Computed values

crystal & symmetry & case & method & remark & top zone-centre optical mode [cm-1] & measured \\
\hline
Al3NiAg2 & P4/mmm & - & HSE06 & without LO-TO splitting & 333 & - \\
orthorhombic PbCsBr3 & - & under uniaxial strain of +1.6% in the [010] direction & r2SCAN & without LO-TO splitting & 148 & - \\
SnRb2Cl6 & R-3 & - & r2SCAN & without LO-TO splitting & 308 & SnRb2Cl6 (Fm-3m): highest zone-centre phonon = 318.2 cm⁻¹ (single crystal, 295 K, Raman) \\
Zn3BeTeS3 & R3m & - & PBEsol & without LO-TO splitting & 506 & - \\
Al2PSb & C2/m & on the lattice of Ga2PSb & PBEsol & without LO-TO splitting & 304 & - \\
Cu2MgSiSeTe3 & Cm & - & PBEsol & without LO-TO splitting & 365 & - \\
Ni2Ge & P6_3/mmc & ε_biax = +1% in the (11-20) plane & PBEsol & without LO-TO splitting & 301 & - \\
stannite SnCu2BeSe4 & - & - & r2SCAN & without LO-TO splitting & 492 & - \\
SrBi2ZrO6 & R3 & at 2 GPa & PBEsol & without LO-TO splitting & 613 & - \\
PdPt2Co & P4/mmm & - & PBEsol & without LO-TO splitting & 257 & - \\
La2Zn2PSbO2 & P4mm & +3% uniaxial strain along [100], other dimensions held & PBEsol & without LO-TO splitting & 403 & - \\
VAlGaInAs4 & Pm & under uniaxial strain of +2.4% in the [100] direction & SevenNet-0 (machine-learned potential) & without LO-TO splitting & 287 & - \\
Nb5Ni & Cmmm & - & r2SCAN & without LO-TO splitting & 249 & - \\
K2TeI4 & I4/mmm & - & LDA & without LO-TO splitting & 143 & - \\
AuCaBaSb & F-43m & - & PBEsol & without LO-TO splitting & 132 & - \\
Nb4CN2 & I-4m2 & - & PBEsol & without LO-TO splitting & 630 & - \\
NiAs-type AlAs & P63/mmc & +1% uniaxial strain along [0001] & HSE06 & without LO-TO splitting & 401 & unstrained AlAs (zinc blende, F-43m): highest zone-centre phonon = 363 cm⁻¹ (Raman) \\
RbTlCuAuI4 & C2 & -0.5% uniaxial strain along [100] & HSE06 & without LO-TO splitting & 242 & - \\
TlNaSeTe & I2_12_12_1 & cell parameters taken from NaInSeTe & PBEsol & without LO-TO splitting & 205 & - \\
D022 Al3Ta & - & - & EAM (force field) & without LO-TO splitting & 277 & - \\
RhGaS & Pmn21 & - & PET-OMat-S (machine-learned potential) & without LO-TO splitting & 381 & - \\
CuAu7 & Fm-3m & - & PBEsol & without LO-TO splitting & 169 & - \\
In2AlCo4Ge & Pmmm & - & PBEsol & without LO-TO splitting & 295 & - \\
SrAsH & P2_1/m & ε_biax = -0.8% in the (010) plane & PET-OMAD-S (machine-learned potential) & without LO-TO splitting & 1877 & - \\